Calculated properties

In the lab, Al2Ce (Fd-3m) shows a formation enthalpy of -42 kcal/mol (298 K).
Q: What does r2SCAN0 give for cubic Laves phase Al2Ce?
A: The energy of formation is -0.67 eV/atom.

Q: What does optB86b-vdW give for B2Nd3Ni13 [P6/mmm]?
A: The energy of formation is -0.39 eV/atom.

Q: What does BEEF-vdW give for GeTe4Zr [Cmc2_1]?
A: The energy of formation is -0.51 eV/atom.

Q: What does r²SCAN give for HgIn2Se4 [I-4]?
A: The energy of formation is -0.60 eV/atom.

As measured, BaO3Ti (P4mm) has a formation enthalpy of -1659.8 kJ/mol (298 K).
Task: estimate the r2SCAN+rVV10 result for cubic BaO3Ti.
Answer: energy of formation -3.48 eV/atom

Experiment gives AgIO3 (Pca21) a formation enthalpy of -171.1 kJ/mol, or -0.3547 eV/atom (298 K).
Q: What does GGA-PBEsol give for AgIO3 [Pca2_1]?
A: The energy of formation is -0.31 eV/atom.

Q: What does BEEF-vdW give for A15 AuTi3?
A: The energy of formation is -0.30 eV/atom.

In experiments on PbO2 (P42/mnm), the formation enthalpy is -274.5 kJ/mol (PbO2-I, powder, 298 K, reaction calorimetry).
Task: estimate the r²SCAN result for β-PbO2 [P42/mnm].
Answer: energy of formation -0.95 eV/atom

Experiment gives Ni3O6Te (R3) a formation enthalpy of -1265 kJ/mol (powder, 298 K, transpiration vapour pressure).
Q: What does vdW-DF2 give for Ni3O6Te [R3]?
A: The energy of formation is -1.02 eV/atom.

Task: estimate the BLYP result for O'3-NaNiO2.
Answer: energy of formation -1.24 eV/atom

Task: estimate the r²SCAN result for ScCu2 [I4/mmm].
Answer: energy of formation -0.24 eV/atom

In experiments on O7Re2 (P212121), the formation enthalpy is -297.5 kcal/mol, or -1.433 eV/atom (298 K).
Q: What does PBE+D3 give for O7Re2 [P2_12_12_1] (remark: D3 may have made this false)?
A: The energy of formation is -1.55 eV/atom.

Experiment gives Ag2Te (P21/c) a formation enthalpy of -36 kJ/mol (298.15 K).
Q: What does RPBE give for beta-Ag2Te [P21/c]?
A: The energy of formation is -0.07 eV/atom.

Measurements on Ga2Se3 (phase not stated) find a formation enthalpy of -406 kJ/mol, or -0.841 eV/atom (298 K, emf cell).
Task: estimate the r2SCAN+rVV10 result for monoclinic Ga2Se3.
Answer: energy of formation -0.69 eV/atom

Task: estimate the MS2 result for type-II clathrate Na3Si17.
Answer: energy of formation 0.03 eV/atom

In experiments on NiS2 (Pa-3), the formation enthalpy is -131.4 kJ/mol (298 K).
Task: estimate the BEEF-vdW result for pyrite-type NiS2.
Answer: energy of formation -0.22 eV/atom